{"formula": "RbAlTe₂ (rubidium aluminum telluride)", "sg": "C2/c", "xc": "DFT (r2SCAN)", "low-frequency dielectric constant": 8.9}
{"formula": "ZnTe", "sg": "P6422", "case": "+2.4% biaxial strain in the (11-20) plane", "xc": "DFT (r2SCAN)", "strain energy [meV atom⁻¹]": 9.566, "avg. in-plane stress (+ = tension) [GPa]": 2.407}
{"formula": "Ba2SrB2O6", "sg": "C2/m", "xc": "DFT (r2SCAN)", "electron band mass [mₑ]": 0.65}
{"formula": "wurtzite LiF", "xc": "hybrid DFT (HSE06)", "cell volume per atom [Å³ per atom]": 10.0, "observed": "LiF (Fm-3m): volume 8.17 Å³/atom (diffraction)"}
{"formula": "CsKPbF₆ (cesium potassium lead fluoride)", "sg": "P3m1", "xc": "DFT (PBEsol)", "cell volume per atom [Å³ per atom]": 18.3}
{"formula": "YVO4", "sg": "I41/amd", "case": "at 1.5 GPa", "xc": "PET-OMAD-S+D3(BJ) (machine-learned potential)", "cell volume per atom [Å³ per atom]": 12.8, "observed": "YVO4 (I41/amd) at ambient pressure: volume 13.28 Å³/atom (diffraction)"}
{"formula": "Zr-V-Cr compound ZrVCr₄", "sg": "F4̄3m", "xc": "RPA@r2SCAN", "ΔH_mix relative to ZrCr₂ (Fd3̄m) and VCr₂ (Fd3̄m) [meV atom⁻¹]": 6.429}
{"formula": "Pd₄Ge (palladium germanide)", "sg": "Cmmm", "xc": "PET-OMat-S (machine-learned potential)", "K0 [GPa]": 144}